* Ag$_{5}$Ni$_{3}$ in P2/m, monoclinic: MACE-MPA-0 (machine-learned potential) ΔE$_{f}$ 0.18 eV/atom
* WCo$_{4}$ in I4/m, tetragonal: DFT (r2SCAN) stiffness matrix element C13 206.8 GPa, stiffness matrix element C33 275.7 GPa, stiffness matrix element C44 171.3 GPa, maximum site-projected spin moment 1.484 μB, VRH Poisson's ratio 0.312, longitudinal sound velocity v$_{l}$ (polycrystalline) 5.637 km s⁻¹
* chalcopyrite CdSiAs$_{2}$, biaxial ε$_{∥}$ = -0.75%, (100) plane: DFT (r2SCAN) effective mass of electrons 0.08 m0
* MnFe3Co in I4mm: vdW-DF-C09 (remark: doubtful: it includes the strain energy of another functional's geometry) ΔE$_{f}$ 0.04 eV/atom
* Ni$_{2}$O$_{3}$ in Ia$\bar{3}$, cubic: SevenNet-0 (machine-learned potential) G$_{VRH}$ 36.24 GPa, Young's modulus E in the Hill approximation 98.25 GPa, stiffness matrix element C11 181.6 GPa, stiffness matrix element C12 79.28 GPa, stiffness matrix element C44 28.68 GPa, VRH Poisson's ratio 0.356
* TaTi$_{2}$S$_{2}$Se$_{4}$ in Cm, monoclinic, biaxial ε$_{∥}$ = -0.5%, (001) plane: DFT-LDA D(E) averaged from about 0.2 eV below to about 0.2 eV above E$_{F}$ 0.455 states/eV per atom
* Sn$_{3}$S$_{4}$Se$_{2}$, two-dimensional crystal, biaxially strained in plane by +3%: GLLB-SC (remark: doubtful) effective mass of electrons 0.42 m0
* Sr$_{2}$CaAsPO$_{8}$ in R3m, rhombohedral: DFT (r2SCAN) threshold energy for strong absorption (10 per micrometer) 6.488 eV, reflectivity at 589 nm 8.062 %, optical constant n at 589 nm 1.793, extinction coefficient κ (λ = 589 nm) 0.000, optical constant n at 193 nm 2.253, extinction coefficient κ (λ = 193 nm) 0.138
* Mg$_{2}$Cd$_{2}$ZnS$_{5}$ in Imm2, orthorhombic: PET-OMat-S (machine-learned potential) ΔE$_{f}$ -0.98 eV/atom
* Mn2Fe5Ni3 in P2/m: optPBE-vdW (remark: doubtful) ΔE$_{f}$ -0.01 eV/atom
* TiTa$_{3}$CN$_{3}$ in P3m1, trigonal: DFT (r2SCAN) ΔE$_{f}$ -1.11 eV/atom
* monoclinic benzene (C$_{6}$H$_{6}$): DD-RSH-CAM calculated direct band gap 7.298 eV
* Li$_{2}$MnSiSe$_{4}$ in I$\bar{4}$2m, tetragonal: DFT (PBEsol) ΔE$_{f}$ -0.72 eV/atom
* Ag$_{2}$Au$_{6}$GaSb in C2, monoclinic: HISS calculated band gap E$_{g}$ 0.00 eV
* C$_{12}$H$_{10}$Cl$_{2}$HgN$_{2}$O$_{4}$ in P$\bar{1}$, triclinic: r²SCAN+D3(BJ) (remark: doubtful) hole conductivity effective mass (directional harmonic mean) 2.049 m0
* Hf$_{6}$VCrMn$_{8}$ in I4/mmm, tetragonal: DFT (r2SCAN) (remark: doubtful) ΔE$_{f}$ 0.05 eV/atom
* Hf$_{3}$Zr$_{3}$RhSb$_{2}$ in P$\bar{6}$2m, hexagonal: PBEsol+DMFT largest lasting magnetic moment of any d shell in the paramagnetic regime 0.031 μB, largest instantaneous d-shell moment m$_{inst}$ 1.248 μB, quasiparticle mass renormalization 1.006
* D03 Fe$_{3}$Si, -1.5% uniaxial strain parallel to [111]: PBEsol+DMFT calculated band gap E$_{g}$ 0.00 eV; vs lab value: unstrained Fe3Si (Fm-3m): band gap 0 eV (metallic, no gap)
* MoIr$_{2}$Co in Amm2, orthorhombic: DFT (r2SCAN) volume per atom 13.7 Å^3/atom
* B3Al4As6Sb in Imm2: hybrid DFT (HSE06) calculated direct band gap 0.694 eV
* Mn$_{2}$Co$_{3}$Pt$_{2}$Ni in I$\bar{4}$m2, tetragonal: PET-OMat-S (machine-learned potential) lowest optical phonon frequency at Γ (imaginary shown as negative) 125.9 cm-1
* MgCd$_{2}$ZnTe$_{4}$ in P3m1, trigonal: mTASK hole conductivity effective mass (directional harmonic mean) 0.376 m0
* C4H20Cl6Ir2O6 in P-1, +3% uniaxial strain along [100], other dimensions held: HSE06+D3 calculated direct band gap 3.790 eV, strain-induced change in total energy 0.479 meV atom⁻¹, longitudinal stress in uniaxial tension (+) or compression (−) 0.708 GPa
* InAl$_{7}$N$_{2}$Sb$_{6}$ in Pmm2, orthorhombic, using the InAl$_{7}$N$_{2}$As$_{6}$ cell parameters: DFT-LDA D(E) averaged from about 0.4 eV below to about 0.4 eV above E$_{F}$ 0.414 states/eV per atom
* KScRu$_{2}$O$_{6}$ in P4/mmm, tetragonal, at 12 GPa: DFT (r2SCAN) calculated band gap E$_{g}$ 0.00 eV
* FePtCo$_{14}$ in Amm2, orthorhombic: hybrid DFT (HSE06) magnetic moment per atom 1.88 μ_B/atom
* Pb$_{2}$Sn$_{2}$SeS$_{3}$ in I4/mmm, tetragonal: WC (remark: doubtful: it includes the strain energy of another functional's geometry) ΔE$_{f}$ -0.55 eV/atom
* ScCu2GeP in I4mm: hybrid DFT (HSE06) (remark: doubtful: it includes the strain energy of another functional's geometry) ΔE$_{f}$ -0.47 eV/atom
* Z phase (NbCrN): DFT (r2SCAN) ΔE$_{f}$ -0.81 eV/atom
* MgTe in R3m, rhombohedral: AM05 calculated direct band gap 2.450 eV; vs lab value: MgTe (F-43m): band gap 3.5 eV (quoted in the Experimental column of Table 1)
* Y$_{2}$Ni$_{4}$AlGe$_{3}$ in P$\bar{4}$m2, tetragonal, -1.5% uniaxial strain parallel to [100]: DFT (r2SCAN) calculated band gap E$_{g}$ 0.00 eV
* Au$_{2}$Cu$_{3}$NiIn$_{2}$ in Amm2, orthorhombic: MACE-MPA-0 (machine-learned potential) ΔE$_{f}$ -0.03 eV/atom